Calculated properties

PuMn<sub>2</sub>Si<sub>2</sub> (100) in I4/mmm, slab thickness = 3.8 Å by DFT (PBEsol) (remark: doubtful) → WF 3.8 eV
Mn2FePtNi4 in P-1 by PBEsol+DMFT → largest long-lived d-shell local moment in the paramagnetic state 3.238 μB, highest instantaneous on-site magnetic moment of the d electrons 3.476 μB
YPd<sub>5</sub>Sn in P4/mmm by r2SCAN meta-GGA → formation energy from the elements -0.7 eV per atom
Nb<sub>5</sub>In in P4/mmm by DFT (PBEsol) (remark: without LO-TO splitting) → top zone-centre optical mode 223 cm^-1
CdZn<sub>5</sub>O<sub>6</sub> in P31m by B1WC → calculated maximum bandgap in the neighbourhood of the Fermi energy 1.817 eV, calculated HOMO-LUMO energy gap ΔE<sub>HL</sub> 1.817 eV
NaBeP in P6<sub>3</sub>/mmc by PET-MAD-S 1.6 (machine-learned potential) → atomic volume 17 Å^3/atom
La<sub>2</sub>Zn<sub>3</sub>Al<sub>6</sub> in P31m, zirconium-on-lanthanum substitution (Zr<sub>La</sub>), 1 out of 6 by DFT (PBEsol) → ΔE<sub>sub</sub> 1.2 eV
CuCoNiS4 in Imma, neutral sulfur-site vacancy (V_S) (next to 2 Co, 1 Cu and 1 Ni), 28-atom simulation cell by DFT-LDA → D(E) averaged from about 0.4 eV below to about 0.4 eV above E<sub>F</sub> 0.493 states/eV per atom
RbCoO<sub>6</sub>I in P312 by SOGGA → D(E) averaged from about 0.4 eV below to about 0.4 eV above E<sub>F</sub> 0.418 states/eV per atom, spin polarization around the Fermi energy -72.75 %, largest on-site spin moment 0.697 μB
LaCu<sub>2</sub>GeSi in I4mm, bismuth-on-silicon substitution (Bi<sub>Si</sub>), 1 out of 5 by SevenNet-l3i5 (machine-learned potential) → ΔE<sub>sub</sub> 0.8 eV
SnPtS<sub>3</sub>Se in Cm, free-standing 2D crystal, 3 ML by r2SCAN-L (remark: doubtful) → electron affinity 5.0 eV
HfPt2 in I4/mmm by HSE06 hybrid DFT (remark: doubtful: it includes the strain energy of another functional's geometry) → formation energy from the elements -1.2 eV per atom
ordered Sc<sub>2</sub>AgZn<sub>0.5</sub>Cd<sub>0.5</sub> in C2/m by HSE06 hybrid DFT (remark: doubtful: it includes the strain energy of another functional's geometry) → formation energy from the elements -0.3 eV per atom
CuNbO3 in P-1 by DFT (PBEsol) → atomic volume 12 Å^3/atom [observed: CuNbO3 (C2/m): volume 13.54 Å³/atom (diffraction)]
WMo<sub>2</sub>Ru<sub>3</sub> (11-20) in P-6m2, slab thickness = 6.9 Å by HSE06 hybrid DFT → WF 4.1 eV
NbTe4 in C2/c, Pd substituting for Nb, 1 in 6 by r2SCAN meta-GGA (remark: doubtful) → ΔE<sub>sub</sub> 2.0 eV
MgSc<sub>2</sub>SnSi in Pmc2<sub>1</sub> by HSE06 hybrid DFT (remark: doubtful: it includes the strain energy of another functional's geometry) → formation energy from the elements -0.6 eV per atom
RbBaHgBi (110) in F-43m, slab thickness = 11.9 Å by HSE06 hybrid DFT → calculated E<sub>gap</sub> 1.1 eV
D022 HfGa<sub>3</sub>, indium-on-gallium substitution (In<sub>Ga</sub>) (site 2 of 2), 1 out of 27 by HSE06 hybrid DFT → D(E) averaged from about 0.4 eV below to about 0.4 eV above E<sub>F</sub> 0.223 states/eV per atom
RhPt2Zn, (100) film, about 8 Å thick ({110} on the underlying tetragonal axes), with Ni for the outermost Pt by DFT (PBEsol) → D(E) averaged from about 0.2 eV below to about 0.2 eV above E<sub>F</sub> 1.222 states/eV per atom
orthorhombic inverse perovskite Sr<sub>3</sub>SiO (100), slab thickness = 3.5 Å by r2SCAN meta-GGA → VBM depth below vacuum 2.5 eV
Co5Pd in P4/mmm, (110) surface, 3.6 Å film by DFT (PBEsol) → WF 4.8 eV
HfTa2NbC4 in R3m by PET-OMAD-S (machine-learned potential) → G<sub>VRH</sub> 161.7 GPa, modulus of elasticity (Hill average) 406.7 GPa, elastic stiffness c11 484.2 GPa, elastic stiffness c12 157.0 GPa, elastic stiffness c13 199.0 GPa, elastic stiffness c33 436.7 GPa
ZrRuSi in Cc, neutral silicon vacancy (V<sub>Si</sub>) (next to 3 Ru and 6 Zr), supercell size: 36 atoms, reference: pure elements by vdW-DF3-opt1 (remark: doubtful: it includes the strain energy of another functional's geometry) → E<sub>f</sub> 3.9 eV
Ta3Pt5 in Cmmm by DFT (PBEsol) → D(E) averaged from about 0.4 eV below to about 0.4 eV above E<sub>F</sub> 0.660 states/eV per atom
InGaNAs (11-20) in R3m, slab thickness = 5.6 Å by HSE06 hybrid DFT (remark: doubtful: it includes the strain energy of another functional's geometry) → E<sub>surf</sub> 0.4 J m-2
AgInSn in P2/m by HSE06 hybrid DFT (remark: doubtful) → D(E) averaged from about 0.2 eV below to about 0.2 eV above E<sub>F</sub> 0.318 states/eV per atom
Mn2ZnGa in P4/mmm, Al substituting for Ga, 1 in 8 by PET-OMat-S (machine-learned potential) → ΔE<sub>sub</sub> -0.2 eV
Na<sub>2</sub>PbCdCl<sub>6</sub> in R3, neutral chlorine vacancy (V<sub>Cl</sub>) (site 1 of 2), 30-atom supercell by DFT (PBEsol) → total spin moment per cell 1 μB, largest on-site spin moment 0.164 μB
In<sub>6</sub>TeS<sub>3</sub>Se<sub>2</sub> in Cm, free-standing 2D crystal, 2 ML by rev-vdW-DF2 (remark: doubtful) → electron affinity 5.1 eV
Mg<sub>4</sub>IrCu<sub>3</sub> in P4/mmm, neutral copper antisite on the iridium site (Cu<sub>Ir</sub>), supercell size: 32 atoms, reference: pure elements by TPSS (remark: doubtful: it includes the strain energy of another functional's geometry) → E<sub>f</sub> 0.6 eV
Nb2AlW12 in I4/m by DFT (PBEsol) → D(E) averaged from about 0.4 eV below to about 0.4 eV above E<sub>F</sub> 0.564 states/eV per atom, G<sub>VRH</sub> 124.0 GPa, modulus of elasticity (Hill average) 324.6 GPa, elastic stiffness c11 446.7 GPa, elastic stiffness c12 203.6 GPa, elastic stiffness c13 194.7 GPa